{"formula": "Bi2RuFeO6", "sg": "R3", "xc": "PBE+U", "density of states within about 0.2 eV of the Fermi level [states/eV per atom]": 0.460, "spin polarisation near the Fermi level [%]": -65.57, "largest spin moment on one atom [μB]": 4.084}
{"formula": "orthorhombic Nb2WMo3", "sg": "Cmm2", "xc": "LDA", "density of states within about 0.2 eV of the Fermi level [states/eV per atom]": 0.548}
{"formula": "tetragonal Cu3Ni5", "sg": "I4/mmm", "xc": "LDA", "density of states within about 0.2 eV of the Fermi level [states/eV per atom]": 1.302, "spin polarisation near the Fermi level [%]": -60.20, "largest spin moment on one atom [μB]": 0.425}
{"formula": "hexagonal FeRhGe", "sg": "P-62m", "case": "+2.25% shear strain between [11-20] and [1-100]", "xc": "LAK", "density of states within about 0.2 eV of the Fermi level [states/eV per atom]": 0.488, "spin polarisation near the Fermi level [%]": -64.49, "largest spin moment on one atom [μB]": 3.143}
{"formula": "orthorhombic KLaRu2O6", "sg": "Imm2", "xc": "PBEsol", "density of states within about 0.2 eV of the Fermi level [states/eV per atom]": 0.583, "spin polarisation near the Fermi level [%]": -4.77, "largest spin moment on one atom [μB]": 1.104}
{"formula": "tetragonal PbSiGe2", "sg": "P-4m2", "case": "on the lattice of SnSiGe2", "xc": "r2SCAN", "density of states within about 0.2 eV of the Fermi level [states/eV per atom]": 0.042}
{"formula": "monoclinic ScNbNi2", "sg": "Pm", "case": "+3% uniaxial strain along [001]", "xc": "RPBE", "density of states within about 0.2 eV of the Fermi level [states/eV per atom]": 0.772, "mean Fermi velocity [10⁵ m/s]": 2.011}
{"formula": "tetragonal NiRu", "sg": "P4/mmm", "xc": "r2SCAN", "density of states within about 0.2 eV of the Fermi level [states/eV per atom]": 1.182, "mean Fermi velocity [10⁵ m/s]": 4.281}
{"formula": "cubic VNiSi", "sg": "F-43m", "case": "+1.5% biaxial strain in the (111) plane", "xc": "PBEsol", "density of states within about 0.2 eV of the Fermi level [states/eV per atom]": 1.336, "mean Fermi velocity [10⁵ m/s]": 1.384, "spin polarisation near the Fermi level [%]": 80.28, "largest spin moment on one atom [μB]": 0.697, "energy relative to the unstrained cell [meV/atom]": 5.886, "mean in-plane stress, positive in tension [GPa]": 4.732}
{"formula": "InAs", "sg": "P63/mmc", "xc": "BLYP", "density of states within about 0.2 eV of the Fermi level [states/eV per atom]": 0.535, "mean Fermi velocity [10⁵ m/s]": 6.545}
{"formula": "hexagonal WN (tungsten mononitride)", "sg": "P63mc", "case": "-3.6% biaxial strain in the (0001) plane", "xc": "SCAN", "density of states within about 0.2 eV of the Fermi level [states/eV per atom]": 0.542, "mean Fermi velocity [10⁵ m/s]": 4.846, "energy relative to the unstrained cell [meV/atom]": 53.69, "mean in-plane stress, positive in tension [GPa]": -21.44}
{"formula": "Au", "sg": "Fm-3m", "measured": "shear modulus = 27.6 GPa, Young's modulus = 78 GPa (293 K), C11 = 186 GPa (single crystal, 298 K, adiabatic), C12 = 163 GPa (fcc, 298 K)", "xc": "WC", "density of states within about 0.2 eV of the Fermi level [states/eV per atom]": 0.285, "mean Fermi velocity [10⁵ m/s]": 13.37, "shear modulus (Hill average) [GPa]": 23.52, "Young's modulus (Hill average) [GPa]": 67.51, "elastic constant C11 [GPa]": 190.5, "elastic constant C12 [GPa]": 164.3}
{"formula": "tetragonal RuFeAl2", "sg": "P4/mmm", "case": "at 6 GPa", "xc": "r2SCAN", "density of states within about 0.2 eV of the Fermi level [states/eV per atom]": 0.755, "mean Fermi velocity [10⁵ m/s]": 3.736, "spin polarisation near the Fermi level [%]": -51.54, "largest spin moment on one atom [μB]": 1.895}
{"formula": "tetragonal WCoCuAl", "sg": "P4mm", "case": "-1% uniaxial strain along [100]", "xc": "r2SCAN", "density of states within about 0.2 eV of the Fermi level [states/eV per atom]": 0.504, "mean Fermi velocity [10⁵ m/s]": 4.022, "energy relative to the unstrained cell [meV/atom]": 0.926, "uniaxial stress, positive in tension [GPa]": -2.257}
{"formula": "hexagonal Pd4GeSi", "sg": "P-6m2", "case": "on the lattice of Ni4GeSi", "xc": "r2SCAN", "density of states within about 0.2 eV of the Fermi level [states/eV per atom]": 0.305}
{"formula": "monoclinic HfZr3N4", "sg": "C2/m", "case": "+2.4% uniaxial strain along [010], other dimensions held", "xc": "rev-vdW-DF2", "density of states within about 0.2 eV of the Fermi level [states/eV per atom]": 0.322}
{"formula": "CaCu5-type lanthanum pentanickel", "sg": "P6/mmm", "case": "+1% biaxial strain in the (0001) plane", "xc": "PBE", "density of states within about 0.2 eV of the Fermi level [states/eV per atom]": 1.097, "spin polarisation near the Fermi level [%]": -14.13, "largest spin moment on one atom [μB]": 0.238}
{"formula": "La2CdPb", "sg": "Amm2", "xc": "RPBE", "remark": "doubtful: the average over energy may be far from the value at the Fermi level itself, and can even change the other way", "density of states within about 0.2 eV of the Fermi level [states/eV per atom]": 1.408}
{"formula": "ZrNb2CN2", "sg": "I4/mmm", "xc": "PW91", "density of states within about 0.2 eV of the Fermi level [states/eV per atom]": 0.404}
{"formula": "cubic CoPt", "sg": "Pm-3m", "measured": "CoPt (P4/mmm): ordered moment = 1.7 μB (for Co, on a powder)", "xc": "PBEsol", "density of states within about 0.2 eV of the Fermi level [states/eV per atom]": 1.711, "spin polarisation near the Fermi level [%]": -81.75, "largest spin moment on one atom [μB]": 1.886}
{"formula": "tetragonal TaWCo6", "sg": "P4/mmm", "xc": "PBEsol", "density of states within about 0.2 eV of the Fermi level [states/eV per atom]": 0.947}
{"formula": "trigonal TaMoSSe3", "sg": "P3m1", "case": "+2% biaxial strain in the (0001) plane", "xc": "PBE+D3(BJ)", "density of states within about 0.2 eV of the Fermi level [states/eV per atom]": 0.451, "energy relative to the unstrained cell [meV/atom]": 10.32, "mean in-plane stress, positive in tension [GPa]": 4.219}
{"formula": "cubic AgHg", "sg": "Pm-3m", "xc": "revPBE", "density of states within about 0.2 eV of the Fermi level [states/eV per atom]": 0.262, "mean Fermi velocity [10⁵ m/s]": 14.49}
{"formula": "ZrPtSb2Br2", "sg": "Pm", "xc": "rVV10", "density of states within about 0.2 eV of the Fermi level [states/eV per atom]": 0.422}